DFT-PBE gives NbScSr4O8 (C2/m) (uniaxial [010] strain of -0.5%) an elastic strain energy of 0.279 meV per atom and a tension-positive uniaxial stress of -1.078 GPa.
DFT (LDA) gives BeCd2 (Amm2) an E_form of 0.3 eV/atom.
DFT-PBE predicts that ZnCdMg2S4 (I-42m) (biaxially strained by -1.2% in the (001) plane) (remark: without LO-TO splitting) has a highest Γ-point phonon frequency of 340 cm-1.
r²SCAN+rVV10 gives BN (P-6m2) (+1% biaxial strain in the (0001) plane) (remark: doubtful: the k-points may have missed a band edge, or a crossing of bands) a me* of 0.79 m_e.
PET-MAD-S 1.6 (machine-learned potential) predicts that ordered LiMg0.5Cd0.5 (P63/mmc) has a bulk elastic modulus of 28 GPa.
DFT (LDA) predicts that NbH (I4/mmm) (biaxially strained by -1.5% in the (001) plane) has a calculated energy band gap of 0.0 eV.
HSE06@PBE gives ZrS3 (P21/m) a calculated energy band gap of 2.2 eV. When ZrS3 (P21/m) is measured, the band gap is 1.91 eV.
DFT-PBEsol predicts that TaHfC2 (P4/mmm) (remark: doubtful; without LO-TO splitting) has a highest Γ-point phonon frequency of 638 cm-1.